According to r²SCAN, W2GaP (P4mm, tetragonal) has a volume of 14.6 Å³ per atom. According to r²SCAN, ordered GaAs0.5P0.5 (P-4m2, tetragonal) (4/4 superlattice) has a calculated band gap of 1.51 eV. As measured, GaAs0.5P0.5 (alloy, F-43m) has a band gap of 2.0 eV (300 K). According to PBEsol, ScIrCoIn (I-4m2) has a volume of 15.4 Å³ per atom. At the r2SCAN+SOC level, WC-type ZrS (P-6m2) (+2% biaxial strain in the (10-10) plane, other dimensions held) shows a density of states within about 0.2 eV of the Fermi level of 0.078 states/eV per atom, an energy relative to the unstrained cell of 15.15 meV/atom and a mean in-plane stress, positive in tension of 6.517 GPa. According to r²SCAN, ordered Hf0.75Ti0.25N (I4/mmm, tetragonal) has a volume of 11.2 Å³ per atom. At the optB86b-vdW level, Ga2Al2Te3S3 (Cm, monoclinic) shows a volume of 24.3 Å³ per atom. According to HSE06, ZrZnCu4 (F-43m, cubic) has a lowest optical phonon at the zone centre (negative if imaginary) of 97.82 cm⁻¹. According to MGGAC, AlBN2 (P-4m2, tetragonal) has a calculated band gap of 3.55 eV.